Within r2SCAN, Sc8Sb3PTe4 [R-3m] is found to have a volume of 24.7 Å³ per atom. Within r2SCAN, BaTa(PO4)2 [C2/m] is found to have a sizes of spin moments (with spin-orbit coupling, Ta) of 0.37 μB. La3Rh2Sn4 [C2/m] was studied in r2SCAN, where its calculated band gap equals 0.00 eV. Sc2Ag [I4/mmm] was studied in r2SCAN, where its unscreened plasma energy of free electrons equals 3.77 eV, its least unscreened plasma energy over polarisations equals 2.41 eV, its lowest plasmon equals 11.74 eV, its plasmonic quality −ε1/ε2 at 633 nm equals 0.04, its sunlight absorbed by an opaque piece equals 46 % and its daylight through a 10 nm film equals 30 %. In experiments on Sr2YTaO6 (P21/c), the band gap is 4.7 eV (powder, diffuse reflectance) and the optical gap is 4.7 eV (at room temperature, from the onset of optical absorption). Within HSE06, Sr2YTaO6 [P21/c] is found to have a calculated least direct gap of 5.53 eV, a calculated band gap with spin-orbit coupling of 5.46 eV and a calculated least direct gap with spin-orbit coupling of 5.50 eV. Within r2SCAN, HfZr6Rh2 [C2/m] is found to have a nearest neighbours (Zr–Rh) of 2.81 Å and a nearest neighbours (Hf–Rh) of 2.85 Å. Experiment gives CdSe (hexagonal, P63mc) a hole mass of 0.45 m_e (in the basal plane, 298 K). Experiment gives CdSe (wurtzite, P63mc) a hole mass of 1.1 m_e (along c, A valence band). Within r2SCAN+rVV10, CdSe [Pmmn] is found to have a hole mass (along a) of 0.25 m_e, a hole mass (along c) of 1.2 m_e and a hole mass (along b) of 2.8 m_e. The Mössbauer hyperfine parameters of 193Ir in Hf3Ir2CuAl3 [P-62m] was studied in r2SCAN, where its isomer shift against Ir metal (Ir) equals 1.58 mm/s.